{"compound": "monoclinic Ba2Ag5BiS6", "space_group": "C2/m", "method": "r2SCAN", "lattice parameter a [angstrom]": 13.86, "b [angstrom]": 4.234, "c-axis lattice parameter [angstrom]": 11.36, "lattice parameter β (conventional cell) [deg]": 95.25}
{"compound": "CaGeO3 perovskite", "space_group": "Pnma", "system": "P substituting for O (4-fold site), 1 in 24", "method": "HSE06", "lattice parameter a [angstrom]": 5.360, "b [angstrom]": 7.568, "c-axis lattice parameter [angstrom]": 5.354, "mean dopant–neighbour distance over the 2 closest atoms [angstrom]": 2.214, "relative change in volume per atom [%]": 5.135}
{"compound": "tetragonal NaLiMnI4", "space_group": "I-4", "method": "r2SCAN", "lattice parameter a [angstrom]": 6.937, "c-axis lattice parameter [angstrom]": 11.95, "mass density [g cm⁻³]": 3.421, "average nearest-neighbor distance [angstrom]": 2.773, "mean bond length at the I site for 3-fold coordination [angstrom]": 2.854}
{"compound": "orthorhombic CsKAs2P", "space_group": "Fmmm", "system": "sulfur atom occupying an arsenic lattice site (SAs), 1 in 12", "method": "r2SCAN", "lattice parameter a [angstrom]": 8.692, "b [angstrom]": 9.927, "c-axis lattice parameter [angstrom]": 16.25, "mean dopant–neighbour distance over the 2 closest atoms [angstrom]": 2.259, "relative change in volume per atom [%]": 0.009}
{"compound": "rhombohedral Zn8S5Se3", "space_group": "R3m", "method": "r2SCAN", "lattice parameter a [angstrom]": 3.882, "c-axis lattice parameter [angstrom]": 76.26}
{"compound": "tetragonal LaAu2Ge2", "space_group": "I4/mmm", "system": "cadmium atom occupying a gold lattice site (CdAu), 1 in 10", "method": "r2SCAN", "lattice parameter a [angstrom]": 4.463, "c-axis lattice parameter [angstrom]": 10.59, "mean dopant–neighbour distance over the 4 closest atoms [angstrom]": 2.729, "relative change in volume per atom [%]": 0.805}
{"compound": "monoclinic InGa3N2Sb2", "space_group": "Cm", "method": "r2SCAN", "lattice parameter a [angstrom]": 12.29, "b [angstrom]": 3.836, "c-axis lattice parameter [angstrom]": 6.812, "mass density [g cm⁻³]": 6.244, "average nearest-neighbor distance [angstrom]": 2.166, "lattice parameter β (conventional cell) [deg]": 99.44}
{"compound": "orthorhombic Ba3GeO", "space_group": "Pnma", "method": "HSE06", "lattice parameter a [angstrom]": 7.635, "b [angstrom]": 10.77, "c-axis lattice parameter [angstrom]": 7.548, "mass density [g cm⁻³]": 5.357, "average nearest-neighbor distance [angstrom]": 2.857, "minimum atomic pair distance r_min [angstrom]": 2.740, "lab value": "a = 7.592, b = 10.732, c = 7.559 Å (orthorhombic inverse perovskite, ceramic, 300 K, powder XRD, on the paper's own axes)"}
{"compound": "cubic Hf3N4", "system": "erbium atom occupying a hafnium lattice site (ErHf), 1 in 12", "method": "PBEsol", "lattice parameter a [angstrom]": 6.676, "mean dopant–neighbour distance over the 8 closest atoms [angstrom]": 2.366, "relative change in volume per atom [%]": 1.121}
{"compound": "hexagonal RhAl2", "space_group": "P-62m", "method": "r2SCAN", "lattice parameter a [angstrom]": 7.110, "c-axis lattice parameter [angstrom]": 2.931, "mass density [g cm⁻³]": 6.090, "average nearest-neighbor distance [angstrom]": 2.570, "minimum atomic pair distance r_min [angstrom]": 2.508}
{"compound": "Mo5S3Se7", "space_group": "Cm", "system": "Te substituting for S (site 2 of 3), 11.1% Te", "method": "r2SCAN+D3(BJ)", "lattice parameter a [angstrom]": 16.03, "b [angstrom]": 3.275, "c-axis lattice parameter [angstrom]": 11.46, "mean dopant–neighbour distance over the 3 closest atoms [angstrom]": 2.691, "relative change in volume per atom [%]": 1.660}
{"compound": "beta-Al2TiO5", "space_group": "Cmcm", "system": "As substituting for Al, 1 in 12", "method": "HSE06", "lattice parameter a [angstrom]": 3.624, "b [angstrom]": 9.409, "c-axis lattice parameter [angstrom]": 9.705, "mean dopant–neighbour distance over the 6 closest atoms [angstrom]": 2.108, "relative change in volume per atom [%]": 2.360}
{"compound": "tetragonal Mg2AgInS4", "space_group": "I-42m", "system": "bismuth atom occupying a magnesium lattice site (BiMg), 1 in 10", "method": "r2SCAN", "lattice parameter a [angstrom]": 5.810, "c-axis lattice parameter [angstrom]": 11.45, "mean dopant–neighbour distance over the 4 closest atoms [angstrom]": 2.775, "relative change in volume per atom [%]": 2.341}
{"compound": "monoclinic InGa5As3Sb3", "space_group": "Pm", "system": "lead atom occupying a gallium lattice site (PbGa) (site 5 of 5), 1 in 10", "method": "r2SCAN", "lattice parameter a [angstrom]": 7.414, "b [angstrom]": 4.290, "c-axis lattice parameter [angstrom]": 10.48, "mean dopant–neighbour distance over the 4 closest atoms [angstrom]": 2.831, "relative change in volume per atom [%]": 3.652}
{"compound": "Au8In3", "space_group": "C2/m", "system": "Cd substituting for In (next to 11 Au and 1 In), 1 in 9", "method": "r2SCAN", "lattice parameter a [angstrom]": 9.505, "b [angstrom]": 4.196, "c-axis lattice parameter [angstrom]": 10.47, "mean dopant–neighbour distance over the 12 closest atoms [angstrom]": 2.971, "relative change in volume per atom [%]": -0.320}
{"compound": "tetragonal Cu2FeSnS4", "space_group": "P-42m", "method": "PBEsol", "lattice parameter a [angstrom]": 5.379, "c-axis lattice parameter [angstrom]": 5.275, "lab value": "a = 5.414, c = 5.414 Å (diffraction)"}